Computed values

[r2SCAN] triclinic AlAu₃O₆ in P1̄: enthalpy of formation = -0.98 eV/atom
[HSE06] cubic platinous oxide (PtO) in F4̄3m: calculated energy gap = 0.00 eV [experimental value: PtO (phase not stated): band gap 1.3 eV (anodic passive film on the metal)]
[HSE06] triclinic Sc₂W₂BC₂ in P1, +1.6% biaxial strain in the (001) plane, other dimensions held: D(E) averaged from about 0.4 eV below to about 0.4 eV above EF = 0.330 states/eV per atom, energy difference ΔE with respect to the unstrained lattice = 9.736 meV per atom, mean in-plane stress (negative in compression) = 7.101 GPa
[r2SCAN] orthorhombic Ga₃Al₄N₃As₄ in Imm2: d_max from Al to its first coordination shell = 2.381 angstrom
[r²SCAN+D3(BJ)] tetragonal lutetium orthoniobate (LuNbO₄) in I4₁/a, on the lattice of LuBiO4 (remark: doubtful): hole conductivity effective mass (directional harmonic mean) = 2.268 m_0
[r²SCAN+rVV10] monoclinic Cu₂CrSe₄ in C2: magnetization M = 0.03 μ_B/atom
[SevenNet-l3i5 (machine-learned potential)] rhombohedral SrCdS₂O₈ in R3̄: minimum optical phonon frequency ω_min at the Γ point (imaginary modes negative) = 55.03 cm^-1
[PBEsol] trigonal ordered Ga₀.₅Al₀.₅P₀.₅As₀.₅ in P3m1, +1.5% biaxial strain in the (0001) plane: εzz (z normal to the (0001) plane) = -0.646 %
[HISS] tetragonal urea (CH₄N₂O), at 2 GPa: calculated energy gap = 7.63 eV [experimental value: CH4N2O (P-421m) at ambient pressure: optical gap 6.18 eV (optical data)]
[AM05] hanawaltite (Hg₇O₃Cl₂): calculated energy gap = 1.11 eV
[GW (G0W0@HSE06)] orthorhombic MgSnO₂ in Imma, on the lattice of CdSnO2: calculated lowest direct bandgap = 3.234 eV
[revTPSS] Sc4Ru3Pd in P4/mmm: D(E) averaged from about 0.4 eV below to about 0.4 eV above EF = 0.607 states/eV per atom
[HSE06] cubic boron nitride: calculated lowest direct bandgap = 10.65 eV, median of the energy distribution of optical transitions = 14.39 eV [experimental value: BN (hexagonal layered, P63/mmc): smallest direct gap 6.36 eV (film, 300 K, photocurrent excitation spectroscopy)]
[r2SCAN] cubic ordered KTa₀.₇₅Nb₀.₂₅O₃ in Im3̄m, +2% biaxial strain in the (111) plane: calculated energy gap = 2.22 eV
[BEEF-vdW] trigonal MgPbSnS₃ in P3m1: enthalpy of formation = -0.82 eV/atom
[AM05] rhombohedral SrMg₂As₂O₈ in R3̄: calculated lowest direct bandgap = 3.720 eV
[MACE-MPA-0 (machine-learned potential)] cubic W₃Pt in Pm3̄n: enthalpy of formation = -0.05 eV/atom
[r2SCAN] orthorhombic TiVMo₂N₂ in Amm2: enthalpy of formation = -0.79 eV/atom
[LDA] tetragonal Ag₆CdAl in P4/mmm: calculated energy gap = 0.00 eV
[r2SCAN] cubic platinous bromide (PtBr₂) in Pa3̄, on the lattice of PdBr2: D(E) averaged from about 0.4 eV below to about 0.4 eV above EF = 0.510 states/eV per atom
[PBEsol] rhombohedral Ni₂CuSn₄ in R3̄m, -1% biaxial strain in the (0001) plane: D(E) averaged from about 0.2 eV below to about 0.2 eV above EF = 0.357 states/eV per atom, energy difference ΔE with respect to the unstrained lattice = 2.080 meV per atom, mean in-plane stress (negative in compression) = -1.786 GPa
[PBEsol0] triclinic Zn₃PbHg₂S₆ in P1: V/N = 23.1 Å³/atom
[PBE0] monoclinic diarsenic triselenide (As₂Se₃) in C2/m, +2% uniaxial strain along [010]: calculated lowest direct bandgap = 1.599 eV [experimental value: unstrained As2Se3 (phase not stated): smallest direct gap 2.0 eV (single crystal, 300 K, optical absorption)]
[MACE-MPA-0 (machine-learned potential)] Ba3SrPd4Te4 in C2, +1.5% biaxial strain in the (010) plane, other dimensions held: energy difference ΔE with respect to the unstrained lattice = 4.000 meV per atom, mean in-plane stress (negative in compression) = 1.369 GPa
[rev-vdW-DF2] trigonal Hf₂NbSe₂Te₄ in P3m1, +4.5% biaxial strain in the (0001) plane: D(E) averaged from about 0.2 eV below to about 0.2 eV above EF = 0.452 states/eV per atom, energy difference ΔE with respect to the unstrained lattice = 32.14 meV per atom, mean in-plane stress (negative in compression) = 3.989 GPa
[HSE06+D3] hexagonal RuN₃O₃I in P6₃mc (remark: doubtful): hole conductivity effective mass (directional harmonic mean) = 3.555 m_0
[r2SCAN] Ta2CrRu in P4/mmm: ΘD (elastic) = 378.1 K
[r²SCAN+D3(BJ)] trigonal ordered In₀.₇₅Ga₀.₂₅Se in P3m1, -2.4% uniaxial strain along [11-20]: a = 3.948 angstrom, cell parameter along the c axis = 16.81 angstrom, volumetric mass density = 5.427 g/cc, mean NN distance = 2.588 angstrom, shortest Se nearest-neighbour distance = 2.502 angstrom, d_max from Se to its first coordination shell = 2.627 angstrom
[MACE-MPA-0 (machine-learned potential)] tetragonal BiZnSbO in P4/nmm (remark: without LO-TO splitting): highest optical phonon frequency at Γ = 311 cm^-1
[MACE-MPA-0 (machine-learned potential)] hexagonal HgCoS₂ in P6₃/mmc (remark: doubtful: it relaxed to a cell whose proportions differ from the given one's by over 8%): minimum optical phonon frequency ω_min at the Γ point (imaginary modes negative) = 13.02 cm^-1
[PBEsol] Nb2Rh2AlSb in I-42d: minimum optical phonon frequency ω_min at the Γ point (imaginary modes negative) = 110.7 cm^-1
[HSE06] trigonal Sn₂GeS₆ in P3̄m1: calculated energy gap = 1.60 eV